Calculations on wurtz-stannite MgCu2SiS4 with PET-OMat-S (machine-learned potential) yield a mean atomic volume of 19.0 Å^3/atom. As measured, it has a volume of 18.83 Å³/atom (293 K, diffraction).
Calculations on Al2SeS [R3m] (+2.4% biaxial strain in the (0001) plane) with r2SCAN+rVV10 yield an E_strain of 10.67 meV per atom and a mean in-plane stress (negative in compression) of 2.998 GPa.
Calculations on Cd3ZnTe2Se2 [Pm] (-2.25% biaxial strain in the (001) plane) with PET-OMat-S (machine-learned potential) yield an E_strain of 6.668 meV per atom and a mean in-plane stress (negative in compression) of -1.509 GPa.
With DFT (r2SCAN), we obtain for ZnSiO3 [Cm, monoclinic] (remark: doubtful: it includes the strain energy of another functional's geometry) an enthalpy of formation of -2.19 eV atom⁻¹. Experimentally, ZnSiO3 (orthorhombic, Pbca) has a formation enthalpy of -1232 kJ/mol.
Calculations on Mg2SnGeO6 [R3, rhombohedral] with rigid-ion Morse (force field) yield a bulk modulus B_0 of 165 GPa.
Calculations on YScIn2N4 [Pm, monoclinic] (under biaxial strain of +3% in the (001) plane) with DFT (r2SCAN) yield a largest In–ligand distance in the first coordination shell of 2.441 Å and an out-of-plane strain normal to (001) of -1.558 %.
With r2SCAN+SOC, we obtain for Hf3TaC4 [P4/mmm] a DOS near E_F (about ±0.2 eV) of 0.168 states/eV per atom.
With DFT (PBEsol), we obtain for rock-salt TaC [Fm-3m] an elastic stiffness constant C44 of 183.8 GPa, a Poisson's ratio (Hill) of 0.226, a polycrystalline longitudinal sound velocity of 6.692 km/s, a polycrystalline transverse sound velocity of 3.983 km/s and a Debye temperature from elastic wave velocities of 591.3 K. In experiments on it, the C44 is 190 GPa (B1, single crystal, neutron data), the Poisson's ratio is 0.24 (face centered cubic) and the Debye temperature is 616 K (NaCl type, calorimetric).